First-principles data

| Compound | Space group | System | Theory | Cell volume per atom [A^3/atom] | lab value |
|---|---|---|---|---|---|
| Hf1 O4 V1 | Pc | FM ordering | GGA-PBEsol | 10 | - |
| 1T-niobium(IV) selenide | P-3m1 | -1.5% (0001) biaxial strain | optB88-vdW | 22 | unstrained NbSe2 (P-6m2): volume = 22.24 Å³/atom (diffraction) |
| As2 Bi1 Mg6 Sb1 | Aem2 | - | GGA-PBE | 27 | - |
| CdZnSSe | Cm | +1.5% biaxial strain in the (010) plane | GGA-PBE | 25 | - |
| B1 In1 P2 | P3m1 | - | GGA-PBEsol | 18 | - |
| Cr2 K1 O6 Y1 | P-6m2 | - | MACE-MPA-0 (machine-learned potential) | 12 | - |
| PbSn2Se3 | P-3m1 | - | GGA-PBE | 29 | - |
| As2 Ni1 Se6 | P-31m | - | GGA-PBE | 22 | - |
| Al2 B1 N3 | P3m1 | pressure: 3 GPa | PET-OMAD-S (machine-learned potential) | 9 | - |
| Co2 Ni1 Ru2 Si10 | Cm | +1% (001) biaxial strain | MACE-MPA-0 (machine-learned potential) | 14 | - |
| Ba3 In2 O6 | I4/mmm | - | r²SCAN | 17 | volume = 17.29 Å³/atom (diffraction) |
| fluorite-type cobalt disilicide | - | - | GGA-PBEsol | 12 | volume = 12.87 Å³/atom (diffraction) |